crystal & space group & case & observed & theory & V/N [Å³/atom] \\
\hline
Cu$_2$GeS$_3$ & Cmc2$_1$ & - & - & HSE06 hybrid DFT & 18.7 \\
Cu$_7$Se$_4$ & I4$_1$ & - & - & r2SCAN meta-GGA & 17.7 \\
CrTi$_2$N$_3$ & C2/m & - & - & r2SCAN meta-GGA & 9.3 \\
Sn$_5$As$_6$ & P$\bar{3}$m1 & no spin & - & r2SCAN meta-GGA & 24.3 \\
LiAgAu$_2$Ti$_2$O$_6$ & C2 & - & - & r2SCAN meta-GGA & 12.2 \\
PdTe$_2$ & Pa$\bar{3}$ & - & PdTe2 (P-3m1): volume 23.90 Å³/atom (113 K, diffraction) & r2SCAN meta-GGA & 24.7 \\
NaNO$_3$ & R$\bar{3}$ & - & NaNO3 (R-3c): volume 12.69 Å³/atom (diffraction) & r²SCAN+rVV10 & 12.3 \\
K$_3$Na$_2$Au$_3$Hf$_4$O$_{12}$ & C2/m & - & - & r2SCAN meta-GGA & 14.6 \\
Y$_3$RhC$_4$ & Immm & - & - & r²SCAN+rVV10 & 13.8 \\
K2Ti2O5 & C2/m & - & - & r2SCAN meta-GGA & 17.1 \\
Rb5SnF4 & I-4 & - & - & r2SCAN meta-GGA & 26.6 \\
MgBe$_3$Se$_4$ & Pm & - & - & r²SCAN+rVV10 & 19.2 \\